Simulation summary

Crystal	Space group	Case	Theory	Remark	Result	expt.
full-Heusler Ru$_{2}$MnSi	-	-	BLYP	in its own antiferromagnetic order	magnetization M 0.0 Bohr magnetons per atom	-
Y-124 (Y-124)	-	-	revTPSS	-	atomic volume 13 A^3/atom	volume = 13.42 Å³/atom (11 K, diffraction)
LBO (lithium triborate)	-	-	LAK	-	atomic volume 9 A^3/atom	volume = 8.97 Å³/atom (248 K, diffraction)
KPb2Cl5	P21/c	-	revTPSS	it relaxed far from the starting structure	G (polycrystalline average) 11.1 GPa; E (polycrystalline average) 28.8 GPa; isotropic Poisson's ratio 0.291; elastic modulus C$_{11}$ 40.6 GPa; elastic modulus C$_{12}$ 17.9 GPa; elastic modulus C$_{13}$ 18.2 GPa	shear modulus = 11 GPa (G44, approximate), Young's modulus = 29.9 GPa (single crystal, E1, along axis 1, approximate)
C	Fd-3m	-	PBE0	-	theoretical energy gap 6.1 eV	band gap = 5.5 eV (diamond, 298 K)
molybdenum pentafluoride	C2/m	-	DFT (PBE)	it relaxed far from the starting structure	theoretical energy gap 0.4 eV	-
o-terbium manganite	-	-	revPBE	-	ΔH$_{f}$ -2.5 eV per atom	-
demicheleite-(Br) (bismuth sulfobromide)	Pnma	geometry: r2SCAN-rVV10	HSE06 with spin-orbit coupling	-	theoretical energy gap 2.0 eV	optical gap = 1.96 eV (optical absorption)
Cu$_{2}$MnAl Heusler alloy	-	-	r²SCAN0	-	atomic volume 13 A^3/atom	volume = 13.17 Å³/atom (diffraction)
cubic Laves phase PrPt$_{2}$	-	-	BEEF-vdW	-	atomic volume 20 A^3/atom	volume = 19.09 Å³/atom (diffraction)
monoclinic Li2ZrO3	C2/c	-	HSE06 hybrid DFT	-	theoretical energy gap 5.6 eV	smallest direct gap = 5.5 eV (powder, UV-vis diffuse reflectance)
osmium ditelluride	Pa$\bar{3}$	-	r2SCAN meta-GGA	-	energy of cohesion 4.33 eV per atom	-
Sm2Ti2O5S2	I4/mmm	on the r2SCAN structure	LC-ωPBE	4f levels left out	theoretical energy gap 6.9 eV	band gap = 2.1 eV
chalcopyrite copper gallium diselenide	I$\bar{4}$2d	-	HSE06+D3	-	ΔH$_{f}$ -0.6 eV per atom	formation enthalpy = -316.6 kJ/mol
Ag1 Hf1	P4/nmm	-	r2SCAN meta-GGA	-	a 3.423 Å; cell length c 6.592 Å	-
Na2MoO4	Fd-3m	-	revPBE+D3	-	a 9.119 Å	a = 9.108 Å (spinel, 298 K)